First-principles data

When bulk Ga2O3 (β, C2/m) is measured, the optical gap is 4.7 eV (single crystal, (100) face, UV transmission). Within PBE0@PBE, a (100) slab of beta-gallia (slab thickness = 6.0 Å) is found to have a calculated band gap of 4.74 eV. Within PBE, AgAuCd2Sb2 [R3m] is found to have a calculated band gap of 0.00 eV. Within HSE06@PBE, a (110) slab of orthorhombic S₄SnZr [Imma, no. 74] (slab thickness = 7.7 Å) is found to have a calculated band gap of 1.86 eV. Within HSEsol, rhombohedral perovskite AlBiO₃ is found to have a calculated band gap of 3.94 eV. A (112̄0) slab of trigonal Hg₂SSe [P3m1, no. 156] (slab thickness = 8.5 Å) was studied in HSE06, where its calculated band gap equals 1.64 eV. Experimentally, bulk Y2O3 (bixbyite, Ia-3) has a band gap of 5.5 eV. Within HSE06, a (100) slab of monoclinic yttrium(III) oxide [C2/m, no. 12] (slab thickness = 18.2 Å) is found to have a calculated band gap of 4.82 eV. A (001) slab of tetragonal F₂H₂K₂Mg [I4/mmm, no. 139] (slab thickness = 6.6 Å) was studied in HSE06@PBE, where its calculated band gap equals 4.35 eV. The (100) surface of matlockite-type BaFCl [P4/nmm] (11.1 Å film) was studied in rev-vdW-DF2, where its calculated band gap equals 4.72 eV. In the lab, bulk AlP (zincblende, F-43m) shows a band gap of 2.41 eV (300 K, indirect). A (110) slab of zinc-blende aluminium phosphide [F4̄3m, no. 216] (slab thickness = 11.6 Å) was studied in HSE06@PBE, where its calculated band gap equals 1.95 eV. In the lab, bulk As (orthorhombic, Cmce) shows a band gap of 0.3 eV (approximate, electrical gap, conductivity vs temperature). Within r2SCAN+D3(BJ), a freestanding sheet of arsenolamprite (arsenic) (5 layers thick) is found to have a calculated band gap of 0.24 eV. Within PBE, a (010) slab of monoclinic AlGaIn₂N₄ [Cm, no. 8] (slab thickness = 5.0 Å) is found to have a calculated band gap of 0.61 eV. Within r2SCAN+rVV10, orthorhombic Si₅Sn₃ [Amm2, no. 38] is found to have a calculated band gap of 0.00 eV. Within HSEsol, a (101̄0) slab of rhombohedral MgSe₂Zn [R3̄m, no. 166] (slab thickness = 5.5 Å) is found to have a calculated band gap of 1.86 eV. monoclinic InO₇Si₂Y [C2, no. 5] was studied in HSE06@PBE, where its calculated band gap equals 5.23 eV. The (100) surface of AuCuBi [P4/nmm] (10.5 Å film) was studied in LDA, where its calculated band gap equals 0.00 eV. monoclinic BiSbTe₃ [C2/m, no. 12] was studied in LDA (remark: doubtful: the gap is so narrow that the bands may be crossed or inverted), where its calculated band gap equals 0.08 eV. monoclinic CdMg₂O₆Zn₃ [Cm, no. 8] was studied in PBE, where its calculated band gap equals 1.07 eV. A freestanding sheet of monoclinic GeS₂Se₂Sn [Pm, no. 6] (layer count 1) was studied in HSE06@PBE, where its calculated band gap equals 1.00 eV. In the lab, bulk CdZnSe2 (alloy, F-43m) shows a band gap of 2.1 eV (experimental value quoted from Adachi's 2009 compilation). Within PBE, the (11-20) surface of CdZnSe2 [R3m] (6.2 Å film) is found to have a calculated band gap of 1.69 eV. Within HSE06+D3(BJ), a (112̄0) slab of trigonal CdHgTe₂ [P3m1, no. 156] (slab thickness = 9.2 Å) is found to have a calculated band gap of 1.89 eV. In experiments on Mg0.5Zn0.5O (alloy), the band gap is 4.5 eV (film, metastable solid solution). Within HSE06, a (010) slab of monoclinic MgO₂Zn [C2/m, no. 12] (slab thickness = 7.5 Å) is found to have a calculated band gap of 2.38 eV. Experimentally, bulk La2O3 (P-3m1) has a band gap of 5.7 eV. Within HSE06@PBE, a (0001) slab of hexagonal lanthanum(III) oxide (slab thickness = 6.2 Å) is found to have a calculated band gap of 5.40 eV. Within PBE, a (100) slab of orthorhombic AgCoV [Imm2, no. 44] (slab thickness = 7.5 Å) (remark: doubtful) is found to have a calculated band gap of 0.00 eV. As measured, ZrTiO4 (alloy, Pbcn) has a band gap of 3.65 eV (diffuse reflectance at room temperature). ZrTiO4 [I-4m2] was studied in r2SCAN+D3(BJ), where its calculated band gap equals 2.62 eV. Sn2TeS [P4/mmm] was studied in PBE, where its calculated band gap equals 0.00 eV. Within HSEsol, monoclinic Al₃Ga₆In₂P₁₂Sb [C2, no. 5] is found to have a calculated band gap of 0.29 eV. Within HSE06@PBE, a (001) film of Sr2PdO3 (about 13 Å thick, with Ba for the outermost Sr) is found to have a calculated band gap of 1.88 eV. Measurements on SrSnO3 (Pnma) find an optical gap of 3.88 eV (298 K, direct allowed, undoped sample, UV-visible absorption). orthorhombic strontium stannate [Imma, no. 74] was studied in PBEsol, where its calculated band gap equals 1.86 eV. A (100) slab of monoclinic AuIn₄ [C2/m, no. 12] (slab thickness = 9.1 Å) was studied in PBEsol, where its calculated band gap equals 0.00 eV. Within WC, a thin (112̄0)-oriented layer of yttrium diboride (film thickness ~10 Å) is found to have a calculated band gap of 0.00 eV. Within HSE03, trigonal CdHgSSe [P3m1, no. 156] is found to have a calculated band gap of 0.62 eV. trigonal AlCu₂InO₄ [P3̄m1, no. 164] was studied in PBEsol, where its calculated band gap equals 0.72 eV.